Calculated properties

1. Pb6Se5Te (space group P-3m1), (10-10) face, 3.8-Å-thick slab: rSCAN calculated electronic band gap 0.93 eV
2. Zr6MoRh (space group I4/mmm): BEEF-vdW calculated electronic band gap 0.00 eV
3. AuAsTe (space group C2/m), (001) face, 13.1-Å-thick slab: hybrid DFT (HSE06) (remark: doubtful) calculated electronic band gap 0.36 eV
4. Sn4Ge6S2Te7Se (space group Pm): DFT (r2SCAN) calculated electronic band gap 0.21 eV
5. lanthanum diarsenide (space group P21/c), (001) face, 5.1-Å-thick slab: hybrid DFT (HSE06) calculated electronic band gap 0.42 eV
6. YPd2Au8 (space group C2/m), (100) face, 14.4-Å-thick slab: hybrid DFT (HSE06) calculated electronic band gap 0.00 eV
7. KClF2 (space group R-3m), (11-20) face, 8.6-Å-thick slab: DFT (PBEsol) calculated electronic band gap 3.18 eV
8. Y2Ge3N4O3 (space group P-421m): hybrid DFT (HSE06) calculated electronic band gap 3.80 eV
9. BaTiV2O8 (space group C2/m), (110) face, 14.1-Å-thick slab: HISS+SOC calculated electronic band gap 3.07 eV
10. Y2RuNi (space group Fm-3m), (110) face, 4.7-Å-thick slab: DFT (PBEsol) calculated electronic band gap 0.00 eV
11. HfCoGe (space group Pnma), (001) surface, 14.2 Å film: HISS calculated electronic band gap 0.00 eV
12. CaHfV2O8 (space group I-4m2): hybrid DFT (HSE06) calculated electronic band gap 4.14 eV
13. Ru2CoNi2Al5 (space group P4mm), (110) face, 4.2-Å-thick slab: hybrid DFT (HSE06) calculated electronic band gap 0.00 eV
14. Pd3Ni3Ge2Si (space group P-62m): hybrid DFT (HSE06) calculated electronic band gap 0.00 eV
15. Sr2Cu2ZnO2S2 (space group I4/mmm), (100) face, 7.9-Å-thick slab: DFT-LDA calculated electronic band gap 0.61 eV; vs experiment: bulk Sr2Cu2ZnO2S2 (I4/mmm): band gap 2.5 eV
16. V5Ru2 (space group C2/m): HISS calculated electronic band gap 0.00 eV
17. Sn2Te5 (space group C2/m): hybrid DFT (HSE06) calculated electronic band gap 0.77 eV
18. Zr3SSe5 (space group P31m), 2D form, 2 layers thick: r²SCAN+rVV10 calculated electronic band gap 0.84 eV
19. Ni6Zn2N (space group Fm-3m), (111) face, 8.3-Å-thick slab: PBEsol+DMFT calculated electronic band gap 0.00 eV
20. LaYMg2Cd4 (space group P4/mmm): DFT (PBEsol) calculated electronic band gap 0.00 eV
21. MgZn3Te4 (space group P3m1), (11-20) surface, 8.7 Å film: hybrid DFT (HSE06) calculated electronic band gap 3.03 eV; vs experiment: bulk MgZn3Te4 (alloy, F-43m): band gap 2.4 eV (UV-vis-NIR transmittance)
22. Tl2TeCl2Br4 (space group C2/m), (001) face, 12.1-Å-thick slab: hybrid DFT (HSE06) calculated electronic band gap 2.88 eV
23. SrCa2Al (space group P4mm), (110) surface, 10.9 Å film: rMS-RPBEl calculated electronic band gap 0.00 eV
24. LaScVAsO8 (space group I-4m2): hybrid DFT (HSE06) calculated electronic band gap 4.89 eV